DFT results

When AlBaFO4Sr2 (space group I4/mcm, no. 140) (-1.6% biaxial strain in the (110) plane) is calculated with PBEsol, the volume is 14.2 Å³/atom. When Ba2CaF6 (barium calcium fluoride) (space group I4/mmm, no. 139) is calculated with r²SCAN, the theoretical smallest direct gap is 7.152 eV. When Pt7Cu intermetallic (space group Fm-3m, no. 225) (at 10 GPa) is calculated with GFN1-xTB (tight binding), the volume is 16.0 Å³/atom. In the lab, Pt7Cu (Fm-3m) at ambient pressure shows a volume of 14.77 Å³/atom (diffraction). We ran LDA (VWN) on In3GaAl2As5P (space group Cm) and found that its theoretical band gap is 0.36 eV. We ran PBEsol on Zr4NiPdGe2Si2 (space group Cm) and found that its formation energy is -0.96 eV/atom. We ran PBEsol on FeNi2B (iron nickel boride) (space group Pnma, no. 62) (+1.5% biaxial strain in the (001) plane, other dimensions held) and found that its density of states within about 0.4 eV of the Fermi level is 0.800 states/eV per atom, its spin polarisation near the Fermi level is -48.96 %, its largest spin moment on one atom is 2.355 μB, its energy relative to the unstrained cell is 6.553 meV/atom and its mean in-plane stress, positive in tension is 7.431 GPa. When ordered Ga0.25Al0.75Sb0.25As0.75 (space group P3m1, no. 156) (+2.4% biaxial strain in the (0001) plane) is calculated with PBEsol, the energy relative to the unstrained cell is 11.84 meV/atom and the mean in-plane stress, positive in tension is 3.167 GPa. We ran PET-OMAD-S (machine-learned potential) on Y3ZrIr2Rh2 intermetallic (space group P4mm, no. 99) and found that its volume is 18.9 Å³/atom. When C6H8N2 (space group P21/c) (at 3 GPa) is calculated with DSH, the theoretical smallest direct gap is 5.856 eV. We ran PBEsol on Cu4In2Sn intermetallic (space group R-3m, no. 166) and found that its formation energy is 0.19 eV/atom. We ran PBEsol on LaLu2TaO7 (lanthanum lutetium tantalum oxide) (space group Cmcm, no. 63) and found that its formation energy is -3.49 eV/atom. When pyrochlore O7V2Y2 (at 3 GPa) is calculated with r²SCAN, the spin polarisation near the Fermi level is 99.96 % and the largest spin moment on one atom is 1.013 μB. We ran r²SCAN on La8P4Se2S (space group C2/m) (-2.4% uniaxial strain along [010], other dimensions held) and found that its density of states within about 0.4 eV of the Fermi level is 0.539 states/eV per atom, its energy relative to the unstrained cell is 8.751 meV/atom and its uniaxial stress, positive in tension is -4.189 GPa. We ran SevenNet-0 (machine-learned potential) on MgPtF6 (space group P-31c) (remark: without LO-TO splitting) and found that its highest zone-center phonon frequency is 616 cm-1. When GeMn3Sn2 (space group P6/mmm, no. 191) (spins alternating (0001) planes) is calculated with TPSS, the volume is 17.4 Å³/atom. When CaWF6 (calcium tungsten fluoride) (space group Fm-3m, no. 225) is calculated with RPA@r2SCAN, the formation energy is -3.04 eV/atom. We ran r²SCAN on NaSe (sodium selenide) (space group Cmce, no. 64) (remark: doubtful: it relaxed to a cell whose proportions differ from the given one's by over 8%) and found that its theoretical band gap is 1.45 eV. When Pb2Cd2SnSe5 (lead cadmium tin selenide) (space group R-3m, no. 166) (R-3m order with 25% unlike pairs) is calculated with r²SCAN, the mean electron effective mass is 0.19 m_e. When Sc4C3 (scandium carbide) (space group I-43d, no. 220) is calculated with LDA, the theoretical band gap is 0.29 eV. We ran PET-MAD-S 1.6 (machine-learned potential) on ordered HfSi1.5Ge1.5C (space group R3m, no. 160) and found that its formation energy is 0.19 eV/atom. When Zr3Pt2NiSi3 (zirconium platinum nickel silicide) (space group P3m1, no. 156) is calculated with r²SCAN, the mean electron effective mass is 1.18 m_e. We ran r²SCAN on Fe2GaC (iron gallium carbide) (space group P-6m2, no. 187) (-1% biaxial strain in the (10-10) plane) and found that its density of states within about 0.4 eV of the Fermi level is 0.466 states/eV per atom, its largest spin moment on one atom is 1.587 μB, its energy relative to the unstrained cell is 2.298 meV/atom and its mean in-plane stress, positive in tension is -3.630 GPa. We ran SevenNet-l3i5 (machine-learned potential) on MnRu2PdCo2 intermetallic (space group P4mm, no. 99) (remark: not the ground state) and found that its volume is 12.5 Å³/atom. We ran r2SCAN+rVV10 on C12H10Cl2ZnN2O4 (space group P-1, no. 2) and found that its theoretical band gap is 2.65 eV. When SrO (strontium oxide) (space group P63/mmc, no. 194) (+2% biaxial strain in the (11-20) plane, other dimensions held) is calculated with DD-r2SCANH, the onset of strong absorption (10 per μm) is 5.851 eV, the reflectance at 589 nm is 8.371 %, the refractive index at 589 nm is 1.814, the extinction coefficient at 589 nm is 0.000, the refractive index at 193 nm is 2.207 and the extinction coefficient at 193 nm is 0.305. Measurements on unstrained SrO (Fm-3m) find a refractive index of 1.871 (at 589 nm). We ran optPBE-vdW on ordered ScAs0.5Sb0.5 (space group R-3m, no. 166) (P2/m order with 50% unlike pairs) (remark: doubtful: it includes the strain energy of another functional's geometry) and found that its energy relative to the R-3m order is 0.006 meV/atom. When La2SSb2Sc4 (space group Cm, no. 8) (on the lattice of La2Sc4As2S) is calculated with PBEsol, the theoretical band gap is 0.00 eV. When NiPdAu7 (space group P-31m) is calculated with EAM (force field), the bulk modulus is 169 GPa. We ran PET-OMat-S (machine-learned potential) on Mg3CdF8 (space group Cmmm) (-1.5% biaxial strain in the (100) plane) and found that its energy relative to the unstrained cell is 3.602 meV/atom and its mean in-plane stress, positive in tension is -3.188 GPa. We ran rVV10 on C10H4Br2N4S4 (space group P21/c) (at 4 GPa) (remark: without LO-TO splitting) and found that its highest zone-center phonon frequency is 3195 cm-1. We ran MS1 on NaCl-type BiPu and found that its net magnetic moment is 2.53 μB/atom. We ran rev-vdW-DF2 on Nb2C (niobium carbide) (space group P-3m1, no. 164) (+1.2% shear strain between [1-100] and [11-20]) and found that its density of states within about 0.2 eV of the Fermi level is 0.458 states/eV per atom, its mean Fermi velocity is 2.943 10⁵ m/s, its energy relative to the unstrained cell is 0.824 meV/atom and its shear stress is 1.579 GPa.